Simulation summary

Task: estimate the r²SCAN result for NbW4Cr5 (space group P4/mmm) (remark: doubtful: the cells may be in different spin or electronic states, so their differences needn't come from the stated change).
Answer: E_f 0.14 eV/atom

Q: What does rVV10 give for monoclinic Bi3InSTe5 (space group #8)?
A: The V/N is 34.9 Å³ per atom.

Q: What does PBEsol give for hexagonal Ba3O3S4Ta2 (space group #173)?
A: The E_f is -2.22 eV/atom.

Task: estimate the rSCAN result for orthorhombic MgO3V (space group #63) (biaxially strained by -1% in the (010) plane).
Answer: largest on-site spin moment 1.018 μ_B and median ħω of optical transitions 7.289 eV

Measurements on B2Ti (P6/mmm) find a shear modulus of 241 GPa (ceramic, ultrasonic velocity), a Young's modulus of 529 GPa (ceramic), a C11 of 690 GPa (single crystal), a C12 of 48 GPa (single crystal, dynamic resonance) and a C13 of 98.4 GPa (single crystal, 300 K, rectangular parallelepiped resonance).
Q: What does PBEsol give for AlB2-type B2Ti (space group #191)?
A: The density of states within about 0.2 eV of the Fermi energy is 0.135 states/eV per atom, the G_VRH is 270.1 GPa, the VRH Young's modulus is 605.0 GPa, the C11 is 676.0 GPa, the C12 is 71.19 GPa and the C13 is 110.8 GPa.

Task: estimate the rVV10 result for orthorhombic C6H15Cl3CuN2O (space group #33) (0.5 GPa) (remark: without LO-TO splitting).
Answer: maximum zone-center phonon frequency (no LO-TO splitting) 3235 cm-1

Q: What does r²SCAN give for orthorhombic CaNi2Pb6Pd2 (space group #38)?
A: The theoretical band gap Eg is 0.00 eV.

Q: What does r²SCAN give for Sr3LaRuZnO8 (space group Amm2) (+0.8% biaxial strain in the (100) plane)?
A: The net magnetization is 0.21 μB/atom.